ordered Hf$_{0.5}$Zr$_{0.5}$S$_{2}$, two-dimensional structure by DFT-PBE -> E$_{vac}$ − E$_{CBM}$ 5.24 eV
FeNa$_{2}$O$_{4}$ (Cmcm), Mg substitutional on Na (6-fold site), 25% Mg doping by r2SCAN+rVV10 -> total spin moment per cell 5 Bohr magnetons, maximum site-projected spin moment 1.731 Bohr magnetons
Al$_{6}$P$_{2}$As$_{3}$Sb (Cm), (010) facet, film thickness 18.2 Å by HSE06@PBE -> calculated band gap 1.98 eV
AlScO$_{3}$ (R$\bar{3}$c) by DFT-PBE -> average high-frequency dielectric constant 4.590, directionally averaged long-wavelength refractive index 2.142, birefringence Δn (n$_{e}$ − n$_{o}$) -0.087
Y$_{2}$C$_{2}$IBr, P substitutional on Br in a sheet, 1/4 substitution by vdW-DF2 -> substitution energy 2.98 eV
SnSi$_{5}$ (P3m1), (11$\bar{2}$0) facet, hydrogen-terminated film, 6.0 Å thick by DFT-PBE -> calculated band gap 1.49 eV
Nb$_{2}$CN (P3m1), neutral vacancy on the Nb sublattice (next to 3 C and 1 N), 36-site supercell, all Δμ = 0 relative to the elemental phases by DFT-PBE (remark: doubtful: it includes the strain energy of another functional's geometry) -> formation enthalpy 3.19 eV
Zn$_{4}$Sr$_{3}$Ba$_{5}$S$_{12}$ (Pm) by GLLB-SC -> m$_{e}$* 0.46 m0
PdNiSi$_{2}$ (Pmn2$_{1}$), (100) facet, film thickness 6.8 Å by DFT-PBEsol -> surface energy σ 1.80 J m⁻²
HfTiN2 (P-6m2) by DFT-PBE -> average DOS within approximately ±0.4 eV of the Fermi level 0.274 states/eV per atom
GaScO$_{3}$ (R3c) by DFT-PBEsol -> static dielectric constant 18.0
NiCoFe$_{2}$B$_{2}$ (Fmm2) by DFT-PBEsol -> magnetization M 0.73 Bohr magnetons per atom
ZrTi3Si3Ge (Pm), neutral Ti vacancy (site 1 of 3), 32-atom cell by DFT-PBEsol -> average nearest-neighbor outward relaxation at the defect site -0.067 Å, largest displacement of a host atom 0.136 Å
Ge$_{2}$Si$_{3}$C$_{3}$Sn$_{2}$ (R3m) by DFT (r2SCAN) -> average DOS within approximately ±0.2 eV of the Fermi level 0.093 states/eV per atom
InAsCrO$_{6}$ (P312) by PW91 -> average DOS within approximately ±0.4 eV of the Fermi level 0.294 states/eV per atom, spin polarization P close to the Fermi level 99.84 %, maximum site-projected spin moment 2.052 Bohr magnetons
Re$_{4}$KRbAs$_{4}$ (C2/m), (010) facet, film thickness 4.0 Å by DFT-PBEsol -> work function φ 4.14 eV
In$_{3}$ScY$_{2}$N$_{6}$ (Pm) by DFT (r2SCAN) -> calculated band gap 1.18 eV
wurtzite MgTe (P6$_{3}$mc), (10$\bar{1}$0) facet, film thickness 11.9 Å by DFT-PBEsol -> surface energy σ 0.33 J m⁻²
WTaCO (P3m1), (11$\bar{2}$0) facet, film thickness 6.1 Å by DFT-PBE -> surface energy σ 0.74 J m⁻²
VTl$_{2}$CS (P$\bar{6}$m2), Pb substitutional on Tl, 25% Pb doping by DFT-PBE -> ⟨d⟩ from the doped site to its 4 NNs 2.975 Å, ΔV/V (per-atom volumes) -0.233 %
Hf4S2Se3Te3 (P3m1), Ta substituting for Hf (site 3 of 4), 1 in 12 by r2SCAN+D3(BJ) -> a-axis lattice constant 3.766 Å, c lattice constant 25.48 Å, ⟨d⟩ from the doped site to its 6 NNs 2.716 Å, ΔV/V (per-atom volumes) -1.177 %
ordered Hf$_{2}$Al$_{0.25}$Ga$_{0.75}$ (P422) by SevenNet-l3i5 (machine-learned potential) -> heat of formation -0.38 eV/atom
ordered In$_{0.5}$Al$_{0.5}$N (I$\bar{4}$2d), Pb substitutional on In, +1.2% biaxial strain in the (001) plane (indexed on the ordered cell), 1 in 8 by DFT (LDA) (remark: doubtful: it includes the strain energy of another functional's geometry) -> substitution energy 2.12 eV
6H-SiC by HSE06@PBE -> calculated widest gap in the density of states around E$_{F}$ 2.933 eV, calculated occupied-unoccupied gap 2.933 eV [experiment: band gap 3.0 eV (6H, UV-Vis-NIR transmission)]
vacancy-ordered double perovskite TiRb$_{2}$Cl$_{6}$ (Fm$\bar{3}$m), (111) facet, film thickness 22.8 Å by DFT-PBEsol -> calculated band gap 2.15 eV
4H-Ge (P6$_{3}$/mmc), (0001) facet, hydrogen-terminated film, 13.3 Å thick by DFT-PBE -> E$_{vac}$ − E$_{CBM}$ 4.24 eV
Al$_{2}$GaInSc$_{4}$O$_{12}$ (R3) by DFT-PBE -> density 4.626 g/cm3, nearest-neighbor distance averaged over all atoms 1.975 Å, a-axis lattice constant 5.219 Å, c lattice constant 27.86 Å, mean separation ⟨d⟩ between indium and its 6 closest neighbors 2.225 Å, mean separation ⟨d⟩ between gallium and its 6 closest neighbors 2.063 Å
L12 Ag$_{3}$Mg by DFT (LDA) (remark: doubtful: it includes the strain energy of another functional's geometry) -> heat of formation -0.17 eV/atom
ZrCo$_{2}$Si$_{2}$ (I4/mmm), (100) facet, film thickness 7.4 Å by revPBE (remark: doubtful: it includes the strain energy of another functional's geometry) -> surface energy σ 2.44 J m⁻²
AlGa$_{2}$Sb$_{3}$ (Imm2), (100) facet, film thickness 6.5 Å by DFT-PBEsol -> work function φ 4.79 eV
Ni$_{3}$Hf (P6$_{3}$/mmc) by DFT-PBE -> heat of formation -0.53 eV/atom
ordered AlP$_{0.5}$As$_{0.5}$ (R3m) by TPSS (remark: doubtful: it includes the strain energy of another functional's geometry) -> heat of formation -0.56 eV/atom